ordered Mg0.5Cd0.5In2O4 (F-43m, No. 216) (uniaxial [110] strain of -1%) was studied in GGA-PBEsol, where its ΔE vs. the undeformed cell equals 0.676 meV per atom and its applied uniaxial stress (σ > 0 for tension) equals -1.442 GPa.
As4 I1 P1 (P4mm, No. 99) was studied in rev-vdW-DF2 (remark: doubtful), where its average DOS within approximately ±0.2 eV of the Fermi level equals 0.462 states/eV per atom.
Within PET-OMat-S (machine-learned potential), Ge4 S7 Sn3 (C2/m, No. 12) is found to have a heat of formation of -0.29 eV/atom.
CdZn4Se5 (I-4m2) was studied in GGA-PBE, where its computed electronic band gap equals 1.00 eV. In experiments on Cd0.2Zn0.8Se (alloy, zincblende, F-43m), the band gap is 2.37 eV (film, 300 K, spectroscopic ellipsometry).
Sn3Si5 (P-43m) was studied in LDA (remark: doubtful), where its conduction-band effective mass equals 0.17 m0.
Within GGA-PBEsol, Cd2SeTe (R3m) (+3% biaxial strain in the (0001) plane) is found to have a lattice parameter along the a axis of 4.584 Å, a c lattice constant of 21.25 Å, a ρ of 5.558 g/cc, an average nearest-neighbor distance of 2.707 Å, a shortest Cd–neighbor distance in the first coordination shell of 2.643 Å and a maximum first-shell bond length around cadmium of 2.817 Å.
Within PET-OMat-S (machine-learned potential), Pt1 Te4 V1 (P-3m1, No. 164) (remark: without LO-TO splitting) is found to have a highest Γ-point phonon frequency of 217 cm-1.
TaP (tantalum monophosphide) (P-6m2, No. 187) (+2.4% biaxial strain parallel to (0001)) was studied in PET-OMat-S (machine-learned potential), where its V/N equals 16.5 A^3/atom.
Within GGA-PBE, SrCaGe (Pnma) (on the lattice of SrCaSn) (remark: doubtful: the gap is so narrow that the bands may be inverted) is found to have a conduction-band effective mass of 0.06 m0.
elpasolite Cs2NaSbCl6 was studied in GGA-PBE, where its conduction-band effective mass equals 0.58 m0.
F5 K1 Ni1 Pd1 (Imma, No. 74) was studied in r²SCAN, where its total magnetic moment per atom equals 0.00 Bohr magnetons per atom.
Within GGA-PBEsol, C6 Si5 Sn1 (P3m1, No. 156) (-0.8% biaxial strain parallel to (0001)) is found to have a computed electronic band gap of 0.59 eV.
Within PBE+U, ScCrO3 (scandium chromite) (R3c, No. 161) (spin-restricted) is found to have a computed electronic band gap of 0.00 eV.
Cd1 Na1 Sb1 (Pnma, No. 62) (-1.2% biaxial strain parallel to (100)) was studied in r²SCAN, where its ΔE vs. the undeformed cell equals 2.246 meV per atom and its half-trace of the in-plane stress tensor (compression negative) equals -1.132 GPa.
Within GGA-PBEsol, CaCu5-type LaCo5 (P6/mmm, No. 191) (+1.2% biaxial strain parallel to (11-20)) is found to have an average DOS within approximately ±0.2 eV of the Fermi level of 1.557 states/eV per atom, a spin polarization near the Fermi level of -79.67 %, a largest single-site spin moment (m_max) of 1.461 μB, a ΔE vs. the undeformed cell of 1.548 meV per atom and a half-trace of the in-plane stress tensor (compression negative) of 1.815 GPa. In experiments on unstrained LaCo5 (P6/mmm), the ordered moment is 1.76 μB (for Co, 293 K, time-of-flight neutron powder diffraction).
Within GGA-PBEsol, Ca1 Fe2 O6 Ti1 (R3, No. 146) (remark: doubtful) is found to have a computed smallest direct gap of 0.682 eV.
In2 La1 N3 (P-3m1, No. 164) was studied in GGA-PBE, where its bulk modulus B equals 136 GPa.
Within PET-OMat-S (machine-learned potential), Pt2Pd2GeSi3 (Pm) is found to have a minimum optical phonon frequency ω_min at the Γ point (imaginary modes negative) of 50.03 cm-1.
Cu5 Ni3 (P2/m, No. 10) (-0.75% biaxial strain parallel to (010)) was studied in EAM (force field), where its ΔE vs. the undeformed cell equals 1.179 meV per atom and its half-trace of the in-plane stress tensor (compression negative) equals -2.190 GPa.
Within vdW-DF-C09, 4H-SiC (P63mc) (+2.25% biaxial strain in the (0001) plane, other dimensions held) is found to have a computed smallest direct gap of 3.226 eV. When unstrained SiC (cubic, F-43m) is measured, the smallest direct gap is 6.0 eV (300 K).
Within GGA-PBE, Ga4PAs2Sb (Amm2) is found to have a ρ of 4.921 g/cc, an average nearest-neighbor distance of 2.464 Å, a lattice parameter along the a axis of 4.107 Å, a cell parameter along the b axis of 8.226 Å, a c lattice constant of 11.62 Å and a mean bond length between the Ga site and its 4 nearest neighbours of 2.518 Å.
A free-standing 2D crystal of Bi1 Sb1 Te3 was studied in LDA, where its valence band maximum below the vacuum level equals 5.33 eV.
Within optB88-vdW, Hf1 S1 Se1 (R3m, No. 160) is found to have a computed electronic band gap of 0.33 eV.
Within GGA-PBEsol, Ba1 Sn2 Zn2 (P4/nmm, No. 129) is found to have a lattice parameter along the a axis of 4.734 Å, a c lattice constant of 11.09 Å, a ρ of 6.757 g/cc, an average nearest-neighbor distance of 2.883 Å, a shortest Zn–neighbor distance in the first coordination shell of 2.652 Å and a maximum first-shell bond length around zinc of 2.797 Å. Experiment gives Ba1 Sn2 Zn2 (P4/nmm) a = 4.69, c = 11.33 Å (diffraction) and a density of 6.63 g/cm³ (CaBe2Ge2 type, measured density).
Within GGA-PBEsol, Ni3 Pt1 Si4 (R3, No. 146) (-1.5% biaxial strain parallel to (0001)) is found to have a lattice parameter along the a axis of 6.404 Å, a c lattice constant of 8.080 Å, a ρ of 8.392 g/cc, an average nearest-neighbor distance of 2.365 Å, a shortest Pt–neighbor distance in the first coordination shell of 2.456 Å and a maximum first-shell bond length around platinum of 2.822 Å.
Within PET-OMat-S (machine-learned potential), Co2 La1 Si2 Y1 (P4mm, No. 99) is found to have a V/N of 19.1 A^3/atom.
LaTiO3 (P3m1) was studied in r²SCAN, where its heat of formation equals -3.13 eV/atom.
Co1 Pd1 (P-6m2, No. 187) (uniaxial [11-20] strain of -1.2%) was studied in GGA-PBEsol, where its total magnetic moment per atom equals 1.11 Bohr magnetons per atom. Experimentally, unstrained Co1 Pd1 (phase not stated) has a saturation moment per atom of 1.16 μB.
InTe (Fm-3m) (at 4.5 GPa) was studied in PET-OMat-S (machine-learned potential) (remark: without LO-TO splitting), where its highest Γ-point phonon frequency equals 96 cm-1.
Mn1 Ni1 S6 Sb2 (C2, No. 5) was studied in r²SCAN+rVV10, where its total magnetic moment per atom equals 0.27 Bohr magnetons per atom.
Within PBE+D3(BJ), Bi3 S3 Sb1 Te3 (R3m, No. 160) (uniaxial [1-100] strain of +2%) is found to have a V/N of 28.9 A^3/atom.
Ge1 Ni3 Pt1 Si3 (Pm, No. 6) (uniaxial [100] strain of +3%) was studied in GGA-PBEsol, where its maximum first-shell bond length around germanium equals 2.572 Å and its average Poisson strain equals -1.012 %.